Simulation summary

Compound  Symmetry  System  Theory  Remark  Result  measured
NaAgSe  No. 129  (001) biaxial strain, ε = +1.5%  LDA  -  lattice strain perpendicular to the (001) planes -1.379 %  -
MnAsO$_{4}$F  No. 62  -  r²SCAN  -  magnetization M 0.43 μB/atom  -
TaCrTe4  P-6m2  -  rev-vdW-DF2  doubtful: the cells may be in different spin or electronic states, so their differences needn't come from the stated change  magnetization M 0.34 μB/atom  -
TiV3O8  Imm2  -  PET-OMat-S (machine-learned potential)  -  cell volume per atom 10.4 Å^3/atom  -
Ba$_{2}$OsAlO$_{6}$  No. 225  -  MACE-MPA-0 (machine-learned potential)  not the ground state  E$_{f}$ -2.38 eV per atom  -
GaScN$_{2}$  No. 156  -  r²SCAN  -  cell volume per atom 13.0 Å^3/atom  -
Au$_{2}$SnTe$_{3}$  No. 44  -  PET-MAD-S 1.6 (machine-learned potential)  -  cell volume per atom 32.6 Å^3/atom  -
La$_{4}$Zr$_{3}$O$_{12}$  No. 148  -  MACE-MPA-0 (machine-learned potential)  -  frequency of the lowest Γ-point optical mode (negative values denote imaginary frequencies) 58.27 1/cm  -
Mn2ZnAl  P4/mmm  -  GGA-PBE  -  near-Fermi-level density of states (DOS, window half-width ≈ 0.2 eV) 0.691 states/eV per atom; mean Fermi speed 3.746 10⁵ m/s; degree of spin polarisation around E$_{F}$ -47.68 %; largest atomic spin magnetic moment 2.536 μ_B  -
Ti2GeSi  C222  -  PET-MAD-S 1.6 (machine-learned potential)  -  cell volume per atom 16.3 Å^3/atom  -
SnSi2O6  C2  +3% uniaxial strain along [100]  PBEsol+D3  -  frequency of the lowest Γ-point optical mode (negative values denote imaginary frequencies) 131.6 1/cm  -
TiNbGe$_{2}$  No. 38  -  GGA-PBEsol  -  ρ$_{calc}$ 7.334 g cm⁻³; average nearest-neighbour interatomic distance 2.706 Å; lattice constant a 8.407 Å; length of lattice vector b 3.060 Å; ⟨d⟩ from the Nb site to its 12 NNs 2.862 Å  -
Sn$_{2}$Si$_{6}$C$_{5}$Ge$_{3}$  No. 156  [1$\bar{1}$00]–[0001] shear strain: +3%  vdW-DF-cx  -  near-Fermi-level density of states (DOS, window half-width ≈ 0.4 eV) 0.164 states/eV per atom  -
4H-Ge  P63/mmc  +3% biaxial strain in the (0001) plane  r²SCAN  -  computed band gap 0.00 eV  -
TiS$_{2}$  No. 164  ε_[1$\bar{1}$00] = -1.2%, uniaxial  PBE+D3(BJ)  -  frequency of the lowest Γ-point optical mode (negative values denote imaginary frequencies) 170.4 1/cm  -
TaVO$_{5}$  No. 6  at 4.5 GPa  r²SCAN  -  harmonic mean of the directional hole effective masses 1.862 mₑ  -
MgZnCo2F10  C2  -  PBE0  -  magnetization M 0.57 μB/atom  -
Ru$_{2}$PdNi$_{2}$Si$_{10}$  No. 160  -  PET-OMat-S (machine-learned potential)  without LO-TO splitting  top zone-centre optical mode 351 1/cm  -
LiSbBr$_{4}$  No. 166  -  PET-MAD-S 1.6+D3(BJ) (machine-learned potential)  -  frequency of the lowest Γ-point optical mode (negative values denote imaginary frequencies) -29.81 1/cm  -
Sc$_{3}$C$_{2}$F  No. 164  P$\bar{3}$m1 ordering, 17% unlike pairs  WC  -  near-Fermi-level density of states (DOS, window half-width ≈ 0.4 eV) 0.527 states/eV per atom  -
Hf$_{2}$WTiO$_{8}$  No. 6  under biaxial strain of -2.4% in the (001) plane, other dimensions fixed  r²SCAN  -  computed band gap 0.00 eV  -
Cs$_{4}$BaBr$_{6}$  No. 167  ε_[11$\bar{2}$0] = +2.4%, uniaxial  r²SCAN  doubtful  harmonic mean of the directional hole effective masses 2.301 mₑ  -
Ga$_{4}$PAs$_{3}$  No. 38  fixed Al$_{4}$PAs$_{3}$ cell  B3LYP  -  computed smallest valence-to-conduction band gap at the same k-point 1.810 eV  Ga4PAs3 (alloy, F-43m): band gap = 1.72 eV (film, photoluminescence)
Hf2W  Cmmm  +1.2% uniaxial strain along [010]  GGA-PBEsol  -  near-Fermi-level density of states (DOS, window half-width ≈ 0.2 eV) 1.332 states/eV per atom; E(ε) − E(0) 1.302 meV atom⁻¹; uniaxial normal stress (compression negative) 2.041 GPa  -